Computed values

r²SCAN-L gives a La-on-Ta substitution (6-fold site) in AlTa<sub>4</sub>C<sub>3</sub> MAX phase (x_La = 4.17%) a density of states within about 0.4 eV of the Fermi level of 0.274 states/eV per atom.
r²SCAN predicts that a neutral Ga vacancy (site 1 of 5) in InGa5AlAs7 (R3m) (42-atom cell, from the pure elements) (remark: doubtful) has a defect formation energy of 3.83 eV.
mBEEF predicts that AlCuPtMn (F-43m, No. 216) has a net moment of 1.02 μB/atom.
PBEsol gives Au substituting for Cu in CuPbF6 (P-1) (1 in 4) a computed gap between filled and empty levels of 0.000 eV.
r²SCAN predicts that an isolated sheet of Ti<sub>2</sub>ZrHfSe<sub>8</sub> has an energy of mixing from HfTiSe4 and ZrTiSe4 as such sheets of 0.235 meV/atom.
LDA predicts that MnNi3Ga2 (P-3m1) has a net moment of 0.66 μB/atom.
PBEsol gives CrGa2Sb2 (Ibam) a net moment of 0.39 μB/atom.
WC predicts that a Ba-on-La substitution (6-fold site) in RuLa<sub>3</sub>Te<sub>2</sub> (I4/mmm, No. 139) (sublattice concentration 1/15) (remark: doubtful: it includes the strain energy of another functional's geometry) has a substitution energy of 0.24 eV.
r²SCAN predicts that Sb substituting for Mo (site 1 of 3) in Mo3SnS7Te (P3m1) (16.7% Sb) has a density of states within about 0.4 eV of the Fermi level of 0.127 states/eV per atom.
vdW-DF3-opt2 gives a Bi<sub>2</sub>S<sub>3</sub>(0001) slab (R-3c, No. 167) (film 9.3 angstroms in thickness) (remark: doubtful: it includes the strain energy of another functional's geometry) a surface energy of 0.47 J/m2.
BLYP predicts that Mg<sub>5</sub>CaSe<sub>6</sub> (P31m, No. 157) (remark: doubtful: it includes the strain energy of another functional's geometry) has an energy of mixing from MgSe and CaSe in the P63mc structure of 24.73 meV/atom.
r²SCAN gives a Be-on-Al substitution (site 1 of 4) in Al<sub>4</sub>GaNAs<sub>4</sub> (Cm, No. 8) (x_Be = 12.5%) a computed widest gap near the Fermi level of 0.539 eV and a computed gap between filled and empty levels of 0.000 eV.
HSE06 predicts that Ti3VO8 (P2/m) has a lattice constant a of 4.540 Å, a lattice constant b of 2.952 Å and a lattice constant c of 9.083 Å.
SevenNet-l3i5 (machine-learned potential) gives Ag<sub>2</sub>Ta<sub>3</sub> (Fmmm, No. 69) an elastic constant C44 of 64.52 GPa, a Poisson's ratio (Hill average) of 0.367, a longitudinal speed of sound in a polycrystal of 3.685 km/s, a transverse speed of sound in a polycrystal of 1.689 km/s and an elastic Debye temperature of 215.3 K.
PBEsol predicts that PtCaP (P2<sub>1</sub>3, No. 198) has a lowest optical phonon at the zone centre (negative if imaginary) of 68.12 cm⁻¹.
LDA gives the (110) surface of YScAgCu (F-43m) (9.7 Å film) (remark: doubtful: it includes the strain energy of another functional's geometry) a surface energy of 1.44 J/m2.
HSE06 predicts that a BaSF(100) slab (C2/m, No. 12) (film 5.9 angstroms in thickness) has a computed band gap of 2.88 eV. In experiments on bulk BaSF (C2/m), the band gap is 2.7 eV (optical reflectance).
r²SCAN gives Sr2CaIr (Pnma) a lattice constant a of 7.893 Å, a lattice constant b of 9.844 Å and a lattice constant c of 6.924 Å.
r²SCAN+SOC predicts that a Pt<sub>3</sub>YAs(100) slab (I4mm, No. 107) (film 6.0 angstroms in thickness) has a work function of 4.38 eV.
HSE06 gives a neutral Mn interstitial in MnMgRb<sub>2</sub>F<sub>6</sub> (P4/mmm, No. 123) (30-atom host supercell, chemical potentials taken from the elemental phases) (remark: not the ground state; doubtful: it includes the strain energy of another functional's geometry) a defect formation energy of 6.93 eV.
r²SCAN+D4 gives the (100) surface of Ca2B2SiO7 (P-421m) (10.6 Å film) a computed band gap of 5.37 eV.
PBEsol gives ZnAu<sub>3</sub>Ba<sub>4</sub> (Pmm2, No. 25) a density of states within about 0.4 eV of the Fermi level of 0.736 states/eV per atom.
PBEsol predicts that TaZrHf<sub>2</sub>Si<sub>2</sub> (Fmm2, No. 42) has a volume of 17.6 Å³/atom.
r²SCAN predicts that a neutral La vacancy defect in Pt<sub>2</sub>La<sub>2</sub>Ca (P4/mbm, No. 127) (30-atom simulation cell) has a mean outward shift of the defect site's first shell of neighbours of 0.221 Å and a largest shift of a host atom of 0.538 Å.
HISS predicts that BiTi<sub>3</sub> (C2, No. 5) has a density of states within about 0.4 eV of the Fermi level of 0.518 states/eV per atom.
r²SCAN+SOC gives a neutral Au vacancy defect (site 2 of 5) in Au<sub>9</sub>Mg<sub>2</sub> (P-1, No. 2) (33-atom cell, Mg-rich growth conditions) (remark: doubtful: it includes the strain energy of another functional's geometry) a defect formation energy of 0.31 eV.
r²SCAN+rVV10 gives a Hg<sub>2</sub>Mg<sub>3</sub>Se<sub>5</sub>(100) slab (I-4m2, No. 119) (film 4.3 angstroms in thickness) an electron affinity of 3.79 eV.
HSE06 predicts that the (100) surface of Ga4AlP4As (I-4m2) (7.8 Å film) has an ionization energy of 5.75 eV.
HISS gives an Al<sub>4</sub>CoSc<sub>2</sub>Ge<sub>2</sub>(100) slab (I4/mmm, No. 139) (film 8.0 angstroms in thickness) a work function of 4.27 eV.
rVV10 predicts that HgTeSe<sub>2</sub> (C2/m, No. 12) has a lowest optical phonon at the zone centre (negative if imaginary) of 18.33 cm⁻¹.
PBEsol predicts that the (010) surface of Pd5Au2Zn2 (C2/m) (7.9 Å film) has a surface energy of 1.63 J/m2.
HSE06 gives P substituting for S (site 2 of 6) in a sheet of W4MoS6Te4 (1 in 18) a computed widest gap near the Fermi level of 1.185 eV, a computed gap between filled and empty levels of 0.494 eV, a net spin moment of the cell of 1 μB and a largest spin moment on one atom of 0.229 μB.